V3O4 (P2/c) by DFT-r2SCAN => calculated band gap E<sub>g</sub> 0.49 eV
SrSn2 (R-3m) by r2SCAN+rVV10 => calculated band gap E<sub>g</sub> 0.00 eV
AlGeSiTe (P-3m1) by G0W0 with spin-orbit coupling => calculated band gap E<sub>g</sub> 1.44 eV
HfMnZn2 (Pmn21) by DFT-r2SCAN => calculated band gap E<sub>g</sub> 0.00 eV
rhombohedral PbSn<sub>3</sub>S<sub>4</sub> (No. 146), spin polarization neglected by r2SCAN+rVV10 => calculated band gap E<sub>g</sub> 1.17 eV
tetragonal MgCoC (No. 129) by DFT-r2SCAN => calculated band gap E<sub>g</sub> 0.00 eV
cubic Th<sub>4</sub>AgAs<sub>3</sub> (No. 221) by r2SCAN+rVV10 => calculated band gap E<sub>g</sub> 0.00 eV
monoclinic tetrafluoromethane (No. 15) by r2SCAN+rVV10 => calculated band gap E<sub>g</sub> 10.50 eV
Ca2CuTeO6 (P21/c) by DFT-r2SCAN => calculated band gap E<sub>g</sub> 0.81 eV
tetragonal Be<sub>2</sub>SnSiAs<sub>4</sub> (No. 82) by GW (G₀W₀@HSE06) => calculated band gap E<sub>g</sub> 1.66 eV
cubic NiMnTe (No. 216) by DFT-r2SCAN => calculated band gap E<sub>g</sub> 0.00 eV
tetragonal C2S (No. 111) by DD-r2SCANH => calculated band gap E<sub>g</sub> 7.21 eV
orthorhombic potassium aurate (No. 53) by DFT-HSE06 => calculated band gap E<sub>g</sub> 2.45 eV
rhombohedral KLi<sub>3</sub>Ti<sub>2</sub>F<sub>12</sub> (No. 167), start: r²SCAN by GW (G₀W₀@r2SCAN) => calculated band gap E<sub>g</sub> 9.89 eV
trigonal Ti<sub>4</sub>B<sub>2</sub>C<sub>3</sub> (No. 164), spin polarization neglected by DFT-r2SCAN => calculated band gap E<sub>g</sub> 0.00 eV
orthorhombic LiBaSr<sub>2</sub>Sc<sub>2</sub>GaAs<sub>2</sub>O<sub>5</sub> (No. 67) by DFT-HSE06 => calculated band gap E<sub>g</sub> 1.96 eV
cubic CoIr<sub>2</sub>Te<sub>4</sub> (No. 227) by DFT-HSE06 => calculated band gap E<sub>g</sub> 1.03 eV
A-gadolinium(III) oxide by DFT-r2SCAN => calculated band gap E<sub>g</sub> 4.34 eV; vs experiment: Gd2O3 (Ia-3): band gap = 5.4 eV (at an unstated temperature)
trigonal Al<sub>2</sub>CS (No. 164) by r2SCAN+rVV10 => calculated band gap E<sub>g</sub> 2.88 eV
rhombohedral HfW<sub>4</sub>C<sub>5</sub> (No. 166) by DFT-r2SCAN => calculated band gap E<sub>g</sub> 0.00 eV
tetragonal Cu<sub>2</sub>IrMoRe<sub>2</sub>S<sub>8</sub> (No. 121) by DFT-r2SCAN => calculated band gap E<sub>g</sub> 0.43 eV
orthorhombic platinum sesquioxide (No. 65) by DFT-r2SCAN => calculated band gap E<sub>g</sub> 0.00 eV
orthorhombic B<sub>14</sub>Se<sub>5</sub> (No. 63) by DFT-HSE06 => calculated band gap E<sub>g</sub> 2.86 eV
ZnAl2B2ON4 (P21) by DFT-r2SCAN => calculated band gap E<sub>g</sub> 1.88 eV